* SrRuIrO6 (P312): MGGAC (remark: doubtful) largest spin moment on one atom 1.872 μB
* monoclinic yttrium niobate: r2SCAN+D3(BJ)-ATM calculated band gap 4.1 eV; vs measured: optical gap = 4.4 eV (luminescence excitation spectrum)
* 1T-hafnium diselenide (P-3m1), at 1 gigapascals: DFT (LDA) volume 23 Å³/atom
* Li2CaLa3Co3Cu3 (C2): DFT-HSE06 calculated band gap 0.0 eV
* MgSnSeO6 (P312): MVS (remark: doubtful) hole mass (harmonic mean over directions) 3.730 m_e
* SnSi3 (Pmmn): MS-B86bl volume 24 Å³/atom
* MgScNO (P4/mmm): DFT-PBEsol calculated band gap 0.8 eV
* Pb3STe2 (I4/mmm): DFT-HSE06 volume 32 Å³/atom
* ZrIrPtAu (Pmmm): DFT-r2SCAN density 17.00 g/cm³, mean distance to the nearest neighbour 2.805 Å, lattice constant a 3.878 Å, lattice constant b 4.054 Å, lattice constant c 4.196 Å, mean distance from the Zr site to its 12 nearest neighbours 2.860 Å
* GaAl2N3 (Imm2): DD-r2SCANH calculated smallest direct gap 5.320 eV; vs measured: GaAl2N3 (alloy, P63mc): band gap = 4.87 eV (film, optical transmittance and reflectance)
* WSnO4 (Pnna), ε_biax = +1.5% in the (100) plane: DFT-HSE06 energy relative to the unstrained cell 3.394 meV/atom, mean in-plane stress, positive in tension 2.599 GPa
* Mn4Pt3Ni (P4/mmm): DFT-r2SCAN net magnetic moment 2.3 μB/atom
* Co2WAl (P4/mmm): PET-OMAD-S (machine-learned potential) elastic constant C44 158.4 GPa, Poisson's ratio (Hill average) 0.264, longitudinal speed of sound in a polycrystal 5.892 km/s, transverse speed of sound in a polycrystal 3.339 km/s, elastic Debye temperature 483.1 K
* PdAuAgIn (I-4m2), ε_biax = -2.4% in the (100) plane: DFT-PBEsol volume 17 Å³/atom
* NiPt (R-3m), ε_biax = +1.5% in the (10-10) plane: CHGNet 0.3.0 (machine-learned potential) (remark: without LO-TO splitting) highest zone-center phonon frequency 204 cm-1
* SrAuSi (P63/mmc): DFT-PBEsol (remark: without LO-TO splitting) highest zone-center phonon frequency 300 cm-1
* SrN6 (Fddd): DFT (LDA) (remark: doubtful: it includes the strain energy of another functional's geometry) formation energy -0.5 eV/atom; vs measured: formation enthalpy = 8.8 kJ/mol (298 K)
* half-Heusler HfPtGe: DFT-PBEsol static dielectric constant 20
* BaCuIn3 (Pm-3m): DFT-HSE06 lowest optical phonon at the zone centre (negative if imaginary) -50.24 cm⁻¹
* SrSnS2 (Cm): DFT-PBEsol (remark: doubtful: the gap is so narrow that the bands may be inverted) mean electron effective mass 0.15 m_e
* Pd9Al2Cd (P-3m1): HISS density of states within about 0.4 eV of the Fermi level 0.529 states/eV per atom
* In2Al3GaAs4P2 (Cm), at 2 gigapascals: DFT-HSE06 (remark: without LO-TO splitting) highest zone-center phonon frequency 402 cm-1
* ScNbC2 (R-3m): PET-OMat-S (machine-learned potential) shear modulus (Hill average) 161.0 GPa, Young's modulus (Hill average) 388.4 GPa, elastic constant C11 440.4 GPa, elastic constant C12 107.7 GPa, elastic constant C13 121.2 GPa, elastic constant C33 405.0 GPa
* BeHgS2 (I-42d): DFT-PBEsol hole mass (harmonic mean over directions) 0.472 m_e, shear modulus (Hill average) 34.08 GPa, Young's modulus (Hill average) 89.16 GPa, energy relative to the P-4m2 structure -51.29 meV/atom, Poisson's ratio (Hill average) 0.308